Crystal & Symmetry & Case & Functional & Remark & Result & measured \\
\hline
cubic Nb$_{15}$Ti & Pm$\bar{3}$m, #221 & neutral point defect V$_{Nb}$ (site 1 of 4), 32-atom host supercell, Ti-rich regime & r2SCAN & - & formation energy E$_f$ 2.6 eV & - \\
(100)-oriented orthorhombic ordered GaP$_{0.6}$As$_{0.4}$ surface & Imm2, #44 & thickness t = 7.8 Å & HSE06 & - & computed VBM–CBM gap 1.8 eV & bulk GaP0.6As0.4 (alloy, F-43m): band gap 2.1 eV (300 K) \\
triclinic ordered Hf$_{0.5}$Zr$_{0.5}$TaW$_2$C$_4$ & P$\bar{1}$, #2 & - & r2SCAN & - & average nearest-neighbor distance around Zr (CN = 6) 2.285 Å & - \\
tetragonal AlPbY$_4$Zn$_4$ & P4/m, #83 & - & r2SCAN & - & average volume per atom 22 Å^3/atom & - \\
(100)-oriented tetragonal OSb$_2$Sr$_4$ surface & I4mm, #107 & thickness t = 4.9 Å & SCAN+rVV10 & - & computed VBM–CBM gap 0.9 eV & - \\
orthorhombic C$_5$Y$_4$ & Pbam, #55 & point defect P$_{C}$ (site 1 of 3), 1 out of 20 & AM05 & doubtful: it includes the strain energy of another functional's geometry & ΔE$_{sub}$ -1.9 eV & - \\
tetragonal MgPtRh$_2$ & P4/mmm, #123 & neutral point defect V$_{Pt}$, 32-atom supercell & HSE06 & - & density of states N(E) averaged over approximately E$_F$ ± 0.4 eV 0.557 states/eV per atom & - \\
(010)-oriented laurionite-type HIOSr surface & - & thickness t = 8.4 Å & r2SCAN & - & computed smallest direct gap 4.198 eV & - \\
(010)-oriented monoclinic Cl$_2$FRb surface & Cm, #8 & thickness t = 11.5 Å & PET-MAD-S 1.6 (machine-learned potential) & - & γ$_{surf}$ 0.1 J/m² & - \\
(11$\bar{2}$0)-oriented rhombohedral ScSe$_2$Y surface & R3m, #160 & thickness t = 5.7 Å & PET-OMat-S (machine-learned potential) & - & γ$_{surf}$ 0.8 J/m² & - \\
orthorhombic Ag$_3$Ca$_2$Y$_4$ & Amm2, #38 & - & LDA & doubtful: it includes the strain energy of another functional's geometry & formation energy from the elements -0.1 eV/atom & - \\
rhombohedral As$_3$Be$_4$Na & R$\bar{3}$m, #166 & neutral point defect O$_{i}$, 32 atoms per supercell, pure elements as reference & rSCAN & doubtful: it includes the strain energy of another functional's geometry & formation energy E$_f$ -2.3 eV & - \\
orthorhombic Al$_8$Mo$_2$TaTi & Imm2, #44 & neutral point defect V$_{Al}$ (next to 6 Al, 3 Mo, 1 Ta and 2 Ti), 36-atom supercell & r2SCAN & - & density of states N(E) averaged over approximately E$_F$ ± 0.4 eV 0.531 states/eV per atom & - \\
(001)-oriented monoclinic Cu$_2$Y$_3$Zn$_4$ surface & C2/m, #12 & thickness t = 15.1 Å & HSE12s & - & E$_{vac}$ − E$_F$ 3.1 eV & - \\
MoSi2-type PdTi$_2$ & - & - & PBEsol+SOC & - & density of states N(E) averaged over approximately E$_F$ ± 0.4 eV 0.786 states/eV per atom & - \\
(001)-oriented cubic Al$_{12}$Ru surface & Im$\bar{3}$, #204 & thickness t = 7.5 Å & r2SCAN & - & density of states N(E) averaged over approximately E$_F$ ± 0.2 eV 0.376 states/eV per atom & - \\